{"formula": "Cd₃Hg₂S₅", "sg": "No. 160", "xc": "PET-MAD-S 1.6 (machine-learned potential)", "volume [Å³ per atom]": 25.7}
{"formula": "1T-NbSe₂", "sg": "No. 164", "xc": "r2SCAN+D3(BJ)", "volume [Å³ per atom]": 21.9, "lab value": "NbSe2 (P-6m2): volume 21.56 Å³/atom (diffraction)"}
{"formula": "CaLaRu₄P₄", "sg": "No. 65", "xc": "r2SCAN+SOC", "volume [Å³ per atom]": 17.3}
{"formula": "MgBeZn₂S₄", "sg": "No. 160", "xc": "DFT-PBEsol", "volume [Å³ per atom]": 18.7}
{"formula": "Hg6SSe2Te3", "sg": "P3m1", "xc": "PET-OMAD-S (machine-learned potential)", "volume [Å³ per atom]": 31.1}
{"formula": "Mg6AgGa", "sg": "I4/mmm", "xc": "DFT-r2SCAN", "volume [Å³ per atom]": 20.5}
{"formula": "Ni5SiAs", "sg": "P4/mmm", "case": "+1% uniaxial strain along [001]", "xc": "DFT-HSE06", "volume [Å³ per atom]": 11.5}
{"formula": "RbZnAlBr₆", "sg": "No. 149", "xc": "DFT-PBEsol", "volume [Å³ per atom]": 32.2}